Computed values

CsClF6 in R-3, +1.6% biaxial strain parallel to (0001)
functional: DFT-PBEsol
computed lowest direct band-gap energy E_dir: 3.505 eV

Cu2Si2S3O3 in Pmm2
functional: rVV10
total magnetic moment per atom: 0.0 μ_B/atom

Co2ZnSn in Fm-3m, +2.4% biaxial strain in the (110) plane
functional: DFT-HSE06
remark: doubtful
ΔE vs. the undeformed cell: 7.130 meV per atom
mean biaxial stress (tension positive): 2.602 GPa

MgZn3S3Te in P3m1, at the lattice parameters of CdZn3S3Te
functional: r²SCAN-L
computed VBM–CBM gap: 0.4 eV

TaNb2Ru3Ni3Cu3 in P-1
functional: DFT-HSE06
formation energy per atom: -0.2 eV per atom

Pb2SrS3 in P-3m1
functional: DFT-HSE06
computed lowest direct band-gap energy E_dir: 1.787 eV

Mo5NbRh2 in P-4m2
functional: DFT-HSE06
remark: doubtful: it includes the strain energy of another functional's geometry
formation energy per atom: 0.0 eV per atom

perovskite YRuO3
functional: DFT-r2SCAN
lowest zone-centre optic mode frequency (negative when imaginary): 94.57 cm-1

Co3CuAl4 in P4/mmm
functional: DFT-HSE06
C33: 251.9 GPa
C44: 146.3 GPa
ν (Hill average): 0.220
polycrystalline longitudinal elastic wave velocity v_l: 7.354 km/s
speed of sound (shear waves, polycrystal): 4.404 km/s
Debye characteristic temperature from elastic data: 641.1 K

CaAs2O6 in C2/m
functional: optPBE-vdW
lowest zone-centre optic mode frequency (negative when imaginary): -156.2 cm-1

NiAs-type MgTe in P63/mmc
functional: DFT-r2SCAN
atomic volume: 26 Å³/atom
experimental value: MgTe (P63mc): volume = 33.00 Å³/atom (diffraction)

NbAg2Cu in P4/mmm
functional: DFT-HSE06
formation energy per atom: 0.5 eV per atom

Fe6Al3VSi2 in Cmmm
functional: DFT (LDA)
electronic DOS in a window of about ±0.4 eV centered on the Fermi energy: 0.753 states/eV per atom

HgPb2Cl4 in C2/m
functional: HISS
atomic volume: 38 Å³/atom

Ag2CdHfSe2Te2 in Fmm2
functional: DFT-HSE06
formation energy per atom: -0.6 eV per atom

HfSnSe in P4/nmm
functional: PET-OMAD-S (machine-learned potential)
formation energy per atom: -0.8 eV per atom

V3ReW2P6 in P-31m
functional: SevenNet-l3i5 (machine-learned potential)
G_H: 86.35 GPa
Young's modulus E in the Hill approximation: 224.2 GPa
maximum phonon frequency at Γ (simulation cell): 410.4 cm-1
excess enthalpy over a mechanical mixture of P-3m1 VWP2 and P-3m1 VReP2: 9.243 meV per atom
ν (Hill average): 0.298
polycrystalline longitudinal elastic wave velocity v_l: 5.767 km/s

NaAlTe2 in P-3m1
functional: BEEF-vdW
hole eff. mass (directional harmonic avg.): 0.394 m₀
G_H: 19.99 GPa
Young's modulus E in the Hill approximation: 50.61 GPa
C11: 74.11 GPa
C12: 27.14 GPa

CsRb2Au3Sb2 in R-3m
functional: DD-r²SCANH
computed lowest direct band-gap energy E_dir: 1.946 eV

GeTiO3 in R-3
functional: DFT-PBEsol
computed lowest direct band-gap energy E_dir: 1.520 eV

InAl3BAs5 in R3m
functional: DFT-r2SCAN
atomic volume: 22 Å³/atom

Pb2MgCrO6 in I4/m
functional: DFT-HSE06
remark: doubtful
computed VBM–CBM gap: 0.3 eV

V3Zn in P4/mmm
functional: DFT (LDA)
electronic DOS in a window of about ±0.2 eV centered on the Fermi energy: 0.964 states/eV per atom
avg. Fermi velocity v_F: 2.617 10⁵ m/s
G_H: 53.75 GPa
Young's modulus E in the Hill approximation: 147.0 GPa
C11: 278.3 GPa
C12: 153.8 GPa

CuGa2AsSe2 in I-4m2
functional: DFT-PBEsol
C44: 43.97 GPa
ν (Hill average): 0.294
polycrystalline longitudinal elastic wave velocity v_l: 4.551 km/s
speed of sound (shear waves, polycrystal): 2.458 km/s
Debye characteristic temperature from elastic data: 291.9 K